Benchmark for Cu2C4N2H3SCl (P-1)

Volume: expt.: 12.34 Å³/atom (298 K, diffraction) | calculated: r2SCAN+rVV10 11.73 Å³/atom